Simulation summary

| formula | symmetry | system | experiment | theory | remark | result |
|---|---|---|---|---|---|---|
| Li8N2Te | I41md | - | - | DFT-r2SCAN | - | ΔHf -0.68 eV/atom |
| defect chalcopyrite CdAl2Te4 | - | - | - | DFT-HSE06 | - | average volume per atom 33.0 Å³ per atom |
| CuMgAlCl6 | P1, triclinic | - | - | r²SCAN+rVV10 | - | mass density 2.72 g/cm3; energy relative to the most stable decomposition products 40 meV per atom; cohesive energy of the solid 3.62 eV/atom |
| Al3AsP2 | Cmc21, orthorhombic | - | - | the Wannier-Mott model (on r²SCAN's masses and permittivity) | - | calculated binding energy of the exciton associated with the optical gap 0.05 eV |
| orthorhombic CrVO4 | Cmcm, orthorhombic | transition: Néel | Néel temperature 50 K (CrVO4 type, approximate) | r²SCAN+U fit to orders, Monte Carlo | - | Néel point from a spin-model fit to magnetic orders 28 K |
| Hf4TiGa3 | I4/mcm, tetragonal | - | - | DFT-PBE | - | net magnetization 0.00 μB per atom |
| Cu2GeTe3 | Cc | - | - | DFT-HSE06 | - | calculated smallest direct gap 0.33 eV |
| AgTcO4 | I-42m, tetragonal | - | - | DFT-r2SCAN | - | calculated bandgap 1.37 eV |
| Rb4PdSb4 | C2/m | - | - | r²SCAN+rVV10 | - | average volume per atom 36.8 Å³ per atom |
| LuPt2 | Fd-3m, cubic | - | - | DFT-r2SCAN | - | net magnetization 0.00 μB per atom |
| MnNiCuAl | F-43m | - | - | DFT-r2SCAN | - | ΔHf -0.35 eV/atom |
| Ir9In5B4 | P-62m, hexagonal | - | - | DFT-PBE | - | mass density 13.62 g/cm3; cohesive energy of the solid 5.91 eV/atom; total DOS at the Fermi energy 0.37 per eV per atom |
| Rb3NaMo2O8 | P-3m1, trigonal | - | - | DFT-HSE06 | - | ΔHf -2.10 eV/atom |
| Cs3ZnICl4 | I4/mcm | - | - | DFT-HSE06 | - | calculated smallest direct gap 5.04 eV |
| Cs2Te | P42/mnm, tetragonal | - | - | r²SCAN+rVV10 | - | average volume per atom 70.5 Å³ per atom |
| GdAuAl3 | I4mm | - | - | DFT-r2SCAN | - | maximum on-site magnetic moment 7.13 Bohr magnetons; saturation magnetization 0.00 T; magnitude of the spin polarization at the Fermi level 0.0 %; FM stabilisation energy against the most favourable competing order -6 meV per magnetic atom |
| FeRhSn | F-43m | - | - | DFT-PBE | - | calculated bandgap 0.00 eV |
| TaFeAs | Pnma, orthorhombic | compare: mixture | - | RPBE | - | RPBE equilibrium volume 14.21 Å³ per atom; RPBE enthalpy of formation ΔHf at 0 K -0.311 eV/atom; maximum local magnetic moment (RPBE) 0.00 Bohr magnetons |
| K3FeCl5 | C2/c, monoclinic | - | - | r²SCAN+U+rVV10 | the magnetic order is undecided | maximum on-site magnetic moment 3.60 Bohr magnetons; saturation magnetization 0.21 T; FM stabilisation energy against the most favourable competing order 0.0 meV per magnetic atom |
| KAuSe | Cmcm, orthorhombic | - | - | DFT-HSE06 | - | calculated smallest direct gap 3.08 eV |
| LuCo5 | P6/mmm, hexagonal | - | - | DFT-r2SCAN | - | E_AFM − EFM at the same geometry 107.7 meV per magnetic atom; change in the magnetic energy difference (antiparallel minus parallel) per 1% volume increase -1.95 meV per magnetic atom; relative volume excess of the ferromagnetic state over the antiparallel spin state -1.25 %; ratio of local moment magnitudes in the ferromagnetic state to those in the antiferromagnetic state 1.07 |
| Tb2Au2Sn | P4/mbm, tetragonal | - | - | DFT-PBE | - | ΔHf -0.86 eV/atom |
| Zr3TiCdAl2 | Pmmm, orthorhombic | - | - | DFT-r2SCAN | - | maximum on-site magnetic moment 0.49 Bohr magnetons; saturation magnetization 0.00 T; magnitude of the spin polarization at the Fermi level 0.0 %; FM stabilisation energy against the most favourable competing order -11.2 meV per magnetic atom |
| MgIn2Te4 | I-4, tetragonal | - | - | HSEsol | - | net magnetization 0.00 μB per atom |
| Na2PtBr6 | Fm-3m | - | - | r²SCAN with spin-orbit coupling | - | r2SCAN+SOC band gap 1.11 eV |
| VSeS | P63mc, hexagonal | - | - | r²SCAN+rVV10 | - | average volume per atom 19.1 Å³ per atom |
| BaMg2MnH8 | P-3m1 | - | - | DFT-r2SCAN | - | maximum on-site magnetic moment 0.78 Bohr magnetons; saturation magnetization 0.00 T; FM stabilisation energy against the most favourable competing order -4 meV per magnetic atom |
| Ni7O8 | P4/mmm, tetragonal | - | - | r²SCAN+U+rVV10 | - | maximum on-site magnetic moment 1.66 Bohr magnetons; saturation magnetization 0.00 T; magnitude of the spin polarization at the Fermi level 0.0 %; FM stabilisation energy against the most favourable competing order -49 meV per magnetic atom |
| Cs5Rb3Ca4Cl16 | Pmc21, orthorhombic | spin-paired calculation | - | r²SCAN+rVV10 | - | calculated smallest direct gap 5.12 eV |
| Sr(O2)2 | I4/mcm | - | - | DFT-r2SCAN | - | ΔHf -1.06 eV/atom |
| Cu3Au-type Pt3Sn | - | - | formation enthalpy -200 kJ/mol (give or take 0.022, at 298 K, by direct calorimetry) | DFT-r2SCAN | - | ΔHf -0.39 eV/atom |
| Cr4Rh3Ge | P4/mmm, tetragonal | - | - | DFT-PBE | - | mass density 9.08 g/cm3; energy relative to the most stable decomposition products 50 meV per atom; cohesive energy of the solid 4.83 eV/atom; total DOS at the Fermi energy 0.59 per eV per atom |